First-principles data

Within DFT-r2SCAN, the (100) surface of ReRh (Pmma) is found to have a work function of 5.3 eV.

Within r2SCAN+rVV10, Sr3SnSe4 (I-43m) is found to have a density of 4.87 g/cm³, an energy above competing phases of 36 meV/atom and a cohesive energy of 4.39 eV/atom.

Within DFT-r2SCAN, MnP-type rhodium monosilicide is found to have a volume of 14 Å³/atom. Experiment gives RhSi (P21/c) a volume of 13.04 Å³/atom (diffraction).

Na2CaCl4 (Pbam) was studied in r2SCAN+rVV10, where its density equals 2.24 g/cm³, its energy above competing phases equals 16 meV/atom and its cohesive energy equals 3.80 eV/atom.